Computed values

DFT (r2SCAN) gives monoclinic Cu$_{3}$ScAl$_{2}$O$_{6}$ in #12 a calculated density of 4.931 g/cc, a mean nearest-neighbour distance of 1.884 angstrom, a length of lattice vector a of 5.143 angstrom, a lattice constant b of 8.911 angstrom, a unit-cell edge length c of 5.921 angstrom and an angle between the a and c axes of the conventional cell of 106.9 deg.
DFT (r2SCAN) gives CdCu2O3 in Pmmn a calculated density of 6.750 g/cc, a mean nearest-neighbour distance of 1.939 angstrom, a length of lattice vector a of 3.989 angstrom, a lattice constant b of 9.892 angstrom and a mean separation ⟨d⟩ between cadmium and its 6 closest neighbors of 2.369 angstrom.
DFT (r2SCAN) predicts that tetragonal LiZn$_{2}$AlSe$_{4}$ in #82 has a calculated density of 4.387 g/cc, a mean nearest-neighbour distance of 2.429 angstrom, a length of lattice vector a of 5.648 angstrom, a unit-cell edge length c of 11.40 angstrom and an average nearest-neighbor distance at the 4-coordinate Zn site of 2.462 angstrom.
DFT (PBEsol) predicts that tetragonal MgMoAu$_{2}$ in #123 has a calculated density of 13.07 g/cc, a mean nearest-neighbour distance of 2.833 angstrom, a length of lattice vector a of 2.833 angstrom, a unit-cell edge length c of 8.140 angstrom and an average nearest-neighbor distance at the 12-coordinate Au site of 2.848 angstrom.
DFT (r2SCAN) predicts that rhombohedral CsYTeSe in #160 has a calculated density of 4.929 g/cc, a mean nearest-neighbour distance of 3.143 angstrom, a length of lattice vector a of 4.374 angstrom, a unit-cell edge length c of 26.13 angstrom and an average nearest-neighbor distance at the 6-coordinate Y site of 3.010 angstrom.
DFT (r2SCAN) predicts that hexagonal LaAgCuAl$_{3}$ in #187 has a calculated density of 5.781 g/cc, a mean nearest-neighbour distance of 2.730 angstrom, a length of lattice vector a of 5.540 angstrom, a unit-cell edge length c of 4.228 angstrom and an average nearest-neighbor distance at the 8-coordinate Al site of 2.710 angstrom.
DFT (r2SCAN) predicts that tetragonal Ni$_{4}$Ag$_{4}$Ge in #139 has a calculated density of 9.629 g/cc, a mean nearest-neighbour distance of 2.543 angstrom, a length of lattice vector a of 8.122 angstrom, a unit-cell edge length c of 3.863 angstrom and an average nearest-neighbor distance at the 12-coordinate Ni site of 2.673 angstrom.
r2SCAN+D3(BJ) gives rhombohedral CuSCO$_{3}$F$_{3}$ in #148 a calculated density of 3.195 g/cc, a mean nearest-neighbour distance of 1.490 angstrom, a length of lattice vector a of 4.876 angstrom, a unit-cell edge length c of 32.21 angstrom and a mean separation ⟨d⟩ between copper and its 6 closest neighbors of 2.248 angstrom.
DFT (r2SCAN) predicts that trigonal HfCr$_{2}$SiC$_{4}$ in #156 has a calculated density of 6.468 g/cc, a mean nearest-neighbour distance of 1.928 angstrom, a length of lattice vector a of 3.261 angstrom, a unit-cell edge length c of 9.996 angstrom and an average nearest-neighbor distance at the 4-coordinate Hf site of 2.121 angstrom.
DFT (r2SCAN) predicts that cubic manganese aluminum in #221 (+1.6% (110) biaxial strain) has a calculated density of 4.737 g/cc, a mean nearest-neighbour distance of 2.633 angstrom, a min. Al–1NN distance of 2.633 angstrom, a maximum first-shell bond length around aluminum of 2.672 angstrom and a strain along the (110) plane normal of -0.651 %. In experiments on unstrained MnAl (τ (L1_0), P4/mmm), the density is 5.2 g/cm³.
DFT (r2SCAN) predicts that hexagonal La$_{2}$CdCuSi$_{2}$ in #187 has a calculated density of 6.035 g/cc, a mean nearest-neighbour distance of 2.742 angstrom, a length of lattice vector a of 4.342 angstrom, a unit-cell edge length c of 8.593 angstrom and an average nearest-neighbor distance at the 3-coordinate Cd site of 2.507 angstrom.
DFT (r2SCAN) gives cubic Mg$_{6}$ZrO$_{8}$ in #225 a calculated density of 3.864 g/cc, a mean nearest-neighbour distance of 2.104 angstrom, a length of lattice vector a of 8.561 angstrom and a first-shell ⟨d⟩ at the O site of 2.130 angstrom.
DFT (r2SCAN) predicts that cubic MgSeO in #198 has a calculated density of 4.444 g/cc, a mean nearest-neighbour distance of 1.979 angstrom, a length of lattice vector a of 5.628 angstrom, an avg. NN distance (O) of 1.891 angstrom and an avg. NN distance (Se) of 1.891 angstrom.
hybrid DFT (HSE06) predicts that trigonal BaInGeH in #156 has a calculated density of 5.660 g/cc, a mean nearest-neighbour distance of 2.316 angstrom, a length of lattice vector a of 4.546 angstrom, a unit-cell edge length c of 5.340 angstrom and an average nearest-neighbor distance at the 3-coordinate Ba site of 2.679 angstrom. Experimentally, it has a = 4.535, c = 5.279 Å (powder neutron diffraction).
DFT (PBEsol) gives triclinic RbSnInF$_{6}$ in #1 a calculated density of 4.408 g/cc, a mean nearest-neighbour distance of 2.170 angstrom, a lattice constant b of 5.967 angstrom, a unit-cell edge length c of 6.001 angstrom and an average nearest-neighbor distance at the 6-coordinate In site of 2.094 angstrom.
DFT (r2SCAN) gives tetragonal TiNb$_{2}$Rh$_{3}$ in #123 a calculated density of 9.786 g/cc, a mean nearest-neighbour distance of 2.694 angstrom, a length of lattice vector a of 2.894 angstrom, a unit-cell edge length c of 10.99 angstrom and an average nearest-neighbor distance at the 12-coordinate Ti site of 2.699 angstrom.